As measured, PdGa (P213) has a volume of 14.68 Å³/atom (295 K, diffraction).
Task: estimate the PET-OMATPES (a learned potential that was trained on r2SCAN), at its own relaxed structure and not DFT's result for B20 PdGa.
Answer: volume 14.8 Å^3/atom

In experiments on InCl3 (C2/m), the cohesive energy is 2.92 eV per atom (heats of formation).
Q: What does r2SCAN+rVV10 give for indium(III) chloride (space group C2/m, no. 12)?
A: The binding energy per atom relative to free atoms is 3.11 eV/atom.

In the lab, Sc3In (P63/mmc) shows a Debye temperature of 343 K (from elastic constants, sound velocity).
Task: estimate the vdW-DF3-opt2 result for hexagonal Sc₃In (space group P6₃/mmc, no. 194).
Answer: longitudinal sound velocity 5.13 km/s, transverse acoustic velocity 2.96 km/s and T_D 346 K

Q: What does HSEsol give for LaTi2Al20 (space group Fd-3m)?
A: The magnetic moment is 0.00 μ_B/atom.

In the lab, SnO2 (P42/mnm) shows a bulk modulus of 212.31 GPa (rutile, 298 K, adiabatic, Hill average from single-crystal constants, ultrasonic pulse).
Q: What does r2SCAN+rVV10 give for rutile SnO2 (space group P42/mnm)?
A: The incompressibility is 213 GPa.

In experiments on NaCl (Fm-3m), the volume is 21.99 Å³/atom (293 K, diffraction).
Q: What does DFT (PBEsol) give for halite (table salt)?
A: The volume is 22.0 Å^3/atom.

Experimentally, MgF2 (P42/mnm) has a highest zone-centre phonon of 515 cm⁻¹ (polarized Raman scattering at room temperature).
Task: estimate the r2SCAN0 result for rutile magnesium fluoride (space group P4₂/mnm, no. 136) (remark: without LO-TO splitting).
Answer: highest phonon wavenumber at q = 0 (without LO–TO splitting) 530 cm⁻¹

In experiments on HoVO4 (I41/amd), a = 7.122, c = 6.289 Å (tetragonal zircon type, 300 K, powder XRD).
Q: What does hybrid DFT (HSE06) give for zircon-type holmium orthovanadate?
A: The a is 7.095 Å and the cell parameter along the c axis is 6.235 Å.